ordered In0.5Ga0.5S [P-6m2] by PBEsol+D3(BJ) => calculated electronic band gap 0.92 eV
Cu2NiIr [Cm] by PBE => calculated electronic band gap 0.00 eV
Ga3InSe2S2 [P3m1] by PBE0 => calculated electronic band gap 2.50 eV
MoSSe [P-3m1] by PW91 => calculated electronic band gap 0.56 eV; vs expt.: MoSSe (P3m1): optical gap 1.78 eV (film, 1 layer, 0 K, photoluminescence of the neutral exciton)
ScInCu2O4 [P-3m1], +0.75% biaxial strain in the (11-20) plane by PBE => calculated electronic band gap 0.57 eV
ordered Sc0.8Al0.2N [R-3m], +3.6% shear strain between [11-20] and [1-100] by PBE (remark: doubtful: the gap is so narrow that the bands may be crossed or inverted) => calculated electronic band gap 0.14 eV
GaIn2Sb3 [P3m1], +1% biaxial strain in the (0001) plane by PBEsol => calculated electronic band gap 0.00 eV
Al2NP [P3m1], +4.5% shear strain between [0001] and [1-100] by r2SCAN+D3(BJ) => calculated electronic band gap 0.00 eV
ZnCd2CaO4 [Pm], Pm order with 46% unlike pairs by HSE06@PBE => calculated electronic band gap 2.00 eV
orthorhombic tridymite (silica) [C2221], +1.5% biaxial strain in the (001) plane by HSE06@PBE => calculated electronic band gap 7.36 eV; vs expt.: unstrained SiO2 (phase not stated): band gap 9.0 eV (300 K)
hexagonal diamond silicon [P63/mmc], +4.5% biaxial strain in the (0001) plane by SCC-DFTB (tight binding) => calculated electronic band gap 0.48 eV; vs expt.: unstrained Si (4-layer polytype, P63/mmc): band gap 1.2 eV (optical transmission)
potassium niobate [Amm2], +1% uniaxial strain along [100] by HSE06@PBE => calculated electronic band gap 3.94 eV
FePtPdNi [Pmmm], +2% uniaxial strain along [010] by PBEsol => calculated electronic band gap 0.00 eV
GaAlBN3 [P3m1], at 1.5 GPa by HSE06@PBE => calculated electronic band gap 4.64 eV
Bi2CSe [Cm] by r2SCAN => calculated electronic band gap 0.00 eV
vanadium(III) oxybromide, freestanding sheet, +0.75% biaxial strain in its plane by PBEsol => calculated electronic band gap 0.00 eV
anti-CdI2-type Ti2O [P-3m1] by r2SCAN => calculated electronic band gap 0.00 eV
NiCo2Mo2Si4 [P3m1], +3% biaxial strain in the (0001) plane by PBE => calculated electronic band gap 0.00 eV
ordered SnS0.5Se0.5 [P4/mmm], on the lattice of Cd2SSe by HSEsol (remark: doubtful: the step to a band edge, which was taken from another method's bands, may not hold here) => calculated electronic band gap 0.00 eV
ordered In0.5Ga0.5N [P-4m2] by r2SCAN => calculated electronic band gap 0.82 eV; vs expt.: In0.5Ga0.5N (alloy, wurtzite, P63mc): band gap 1.75 eV (film, 295 K, optical absorption)
Ba2ZnTeO6 [Fm-3m] by HSE06@PBE => calculated electronic band gap 2.37 eV; vs expt.: Ba2ZnTeO6 (12-layer polytype, R-3m): band gap 3.52 eV (powder, UV-visible absorption)
ordered In1.5Al0.5O3 [R3] by HSE06@PBE => calculated electronic band gap 3.06 eV
VTa3O10 [Pm], at 2 GPa by PBEsol => calculated electronic band gap 0.76 eV
lead(II) oxide [Fm-3m] by HSE06@PBE => calculated electronic band gap 0.00 eV; vs expt.: PbO (phase not stated): band gap 2.0 eV (indirect)
3R-molybdenum disulphide [R3m] by LDA => calculated electronic band gap 0.81 eV
gallium(II) sulfide, freestanding sheet, on the lattice of GaSe by LDA => calculated electronic band gap 1.26 eV
CaSnO2 [R3m], on the lattice of BaSnO2 by PBE0@PBE => calculated electronic band gap 2.35 eV
Mg3S2Se [P3m1], at 4 GPa by vdW-DF2 => calculated electronic band gap 2.97 eV
ordered CoSi0.25Ge0.75 [R3], +3% biaxial strain in the (0001) plane, other dimensions held by LDA => calculated electronic band gap 0.00 eV
RhHfGe [P-62m] by r2SCAN => calculated electronic band gap 0.00 eV
ordered Ge0.75Si0.25 [R3m], +3.6% shear strain between [0001] and [11-20] by revTPSS => calculated electronic band gap 0.16 eV
Cd3Zn3Mg2O8 [Pm] by HSE06 => calculated electronic band gap 2.08 eV